{"formula": "tetragonal Al2GaBN4", "sg": "#121", "case": "-3% biaxial strain parallel to (001)", "xc": "HSE06", "theoretical lowest direct bandgap [eV]": 4.587}
{"formula": "tetragonal BaMgSi", "sg": "#129", "xc": "PBEsol", "average nearest-neighbor distance [Å]": 2.837, "c lattice constant [Å]": 8.033, "lab value": "a = 4.61, c = 7.87 Å (diffraction)"}
{"formula": "monoclinic Sc3AsS2Se4", "sg": "#8", "case": "uniaxial strain ε = +2.25% along [010]", "xc": "LDA", "theoretical lowest direct bandgap [eV]": 0.920}
{"formula": "orthorhombic NbTaSi", "sg": "#69", "xc": "MS1", "volume [Å^3/atom]": 16.0}
{"formula": "ScHfN2", "sg": "R-3m", "xc": "HSE06", "formation energy from the elements [eV/atom]": -2.00}
{"formula": "trigonal MgLiNaTe2", "sg": "#156", "xc": "PBEsol", "B_0 [GPa]": 25}
{"formula": "monoclinic AgInAs2", "sg": "#10", "xc": "PET-OMat-S (machine-learned potential)", "minimum optical phonon frequency ω_min at the Γ point (imaginary modes negative) [cm^-1]": 59.33}
{"formula": "rhombohedral ZnCs4Sb2", "sg": "#166", "xc": "PBEsol", "minimum optical phonon frequency ω_min at the Γ point (imaginary modes negative) [cm^-1]": 21.26}
{"formula": "half-Heusler ZrNiGe", "sg": "F-43m", "xc": "r2SCAN", "formation energy from the elements [eV/atom]": -0.86}
{"formula": "tetragonal Cd3BaTe4", "sg": "#123", "xc": "r2SCAN", "formation energy from the elements [eV/atom]": -0.71}
{"formula": "CaAu2Al", "sg": "P63/mmc", "xc": "r2SCAN+SOC", "formation energy from the elements [eV/atom]": -0.73}
{"formula": "Co2HfSi2", "sg": "I4/mmm", "case": "-2% biaxial strain in the (110) plane", "xc": "HSE06", "theoretical E_gap [eV]": 0.00}